Calculated properties

crystal; symmetry; expt.; functional; remark; computed band gap [eV]
cobalt rhodium arsenide Co3RhAs4; Pm; -; HSE06 hybrid DFT; -; 0.0
ZrMn6Ge5Sb; P-6m2; -; r2SCAN meta-GGA; -; 0.0
LaScNi4; F-43m; -; r2SCAN meta-GGA; -; 0.0
KSbP2Se6; P21; -; HSE06 hybrid DFT; -; 2.6
DyAsO; Imm2; -; HSE06 hybrid DFT; 4f levels left out; 0.0
TaFe2Zn; Fm-3m; -; r2SCAN meta-GGA; -; 0.0
strontium rhodium nitride SrRhN; P42/mmc; -; HSE06 hybrid DFT; -; 0.0
C5H5CuN6O; P21/c; -; HSE06 hybrid DFT; -; 1.3
Ca3Ga2Sb4; C2/c; -; r²SCAN+rVV10; -; 0.1
C14H18Br4GeN2; Cmce; -; r²SCAN+rVV10; -; 2.3
AmZnSbO; P4/nmm; -; HSE06 hybrid DFT; -; 0.0
Cu3PTe4; Pmn21; -; HSE06 hybrid DFT; -; 0.1
Ag3UBr2Cl6; C2/m; -; r²SCAN+U; -; 0.8
strontium cobalt rhodium oxide Sr3CoRhO6; C2/c; -; HSE06 hybrid DFT; -; 1.7
intermetallic La4YCu5; P4/mmm; -; r2SCAN meta-GGA; -; 0.0
Zr8Sb; I4/mmm; -; r2SCAN meta-GGA; -; 0.0
potassium sodium cadmium fluoride KNa3Cd4F12; Im-3; -; HSE06 hybrid DFT; -; 5.4
FeWO3F2; Cmcm; -; r²SCAN+U; -; 2.0
silver rhodium fluoride AgRhF6; P-1; -; HSE06 hybrid DFT; -; 1.5
C8H8HgN4S2; Fdd2; -; HSE06 hybrid DFT; -; 3.9
magnesium mercury telluride Mg2HgTe3; Cc; -; HSE06 hybrid DFT; -; 2.1
barium zinc titanium oxide BaZnTi2O6; C2/c; -; HSE06 hybrid DFT; -; 4.9
strontium praseodymium scandium oxide SrPr2Sc2O7; I4/mmm; -; HSE06 hybrid DFT; 4f levels left out; 5.1
Er2SiO4S; Cmce; -; HSE06 hybrid DFT; 4f levels left out; 3.9
PuBr2Cl3; Cm; -; HSE06 hybrid DFT; -; 1.4
AgBiP2Se6; R-3; band gap 1.44 eV (single crystal, optical transmission); HSE06 hybrid DFT; -; 2.0
MgCdZn2Se4; I-42m; -; HSE06 hybrid DFT; -; 2.4
Na5AuO2Se; P4/mmm; -; HSE06 hybrid DFT; -; 2.8
Ca2Pd4Ga3Ge; P-4m2; -; r2SCAN meta-GGA; -; 0.0
barium copper oxide Ba2Cu2O5; Pna21; -; HSE06 hybrid DFT; -; 2.5
cerium gadolinium sulfide CeGdS2; R-3m; -; HSE06 hybrid DFT; -; 0.0
lanthanum silver oxide LaAg2O4; C2/c; -; HSE06 hybrid DFT; -; 1.6